Simulation summary

Formula & Symmetry & Case & Method & Remark & E$_f$ [eV per atom] & measured \\
\hline
HfPtS$_2$Te$_2$ & Pm & isolated sheet, layer number N = 1 & PET-OMAD-S (machine-learned potential) & doubtful: it includes the strain energy of another functional's geometry & -0.71 & - \\
Nb2ZrTiO8 & I-42m & - & PBE & - & -2.79 & - \\
BiSc$_3$SeTe$_5$ & Cm & - & LDA & - & -0.90 & - \\
hafnium titanate & P2/c & - & r²SCAN & doubtful: it includes the strain energy of another functional's geometry & -3.62 & HfTiO4 (orthorhombic alpha-PbO2 type, disordered, Pbcn): formation enthalpy -2034 kJ/mol (powder, 298 K, oxide-melt solution calorimetry with tabulated oxide enthalpies) \\
ZnSnO3 & C2/m & - & PBE+D3 & - & -1.56 & - \\
Zn$_2$SnSiO$_6$ & R$\bar{3}$ & - & PBEsol & - & -1.86 & - \\
M'-yttrium tantalate & - & - & r²SCAN & doubtful: it includes the strain energy of another functional's geometry & -3.60 & formation enthalpy -2067 kJ/mol, or -3.571 eV/atom (M' monoclinic, powder, 298 K, oxide melt solution calorimetry with literature oxide enthalpies) \\
PdNiSi$_2$ & P2$_1$/m & - & PBEsol & doubtful: it includes the strain energy of another functional's geometry & -0.55 & - \\
In$_3$GaSe$_3$S$_3$ & P1 & - & rVV10 & doubtful: it includes the strain energy of another functional's geometry & -0.53 & - \\
Li$_2$AlBS$_4$ & I$\bar{4}$ & - & r²SCAN & doubtful: it includes the strain energy of another functional's geometry & -1.19 & - \\
LiPSe2 & Cc & - & PBE & - & -0.52 & - \\
wurtzite cadmium(II) sulfide & - & - & revTPSS & doubtful: it includes the strain energy of another functional's geometry & -0.56 & formation enthalpy -162 kJ/mol (298 K) \\
Ta$_6$CN$_2$ & P312 & - & PBEsol & - & -0.94 & - \\
SnHgS$_2$ & R3m & isolated sheet, layer number N = 1 & LDA & - & -0.13 & - \\
brookite (titania) & - & - & MACE-MPA-0 (machine-learned potential) & - & -3.19 & formation enthalpy -941.8 kJ/mol (brookite, 298 K) \\
GaAlP$_2$ & Pmc2$_1$ & - & PBEsol & - & -0.49 & - \\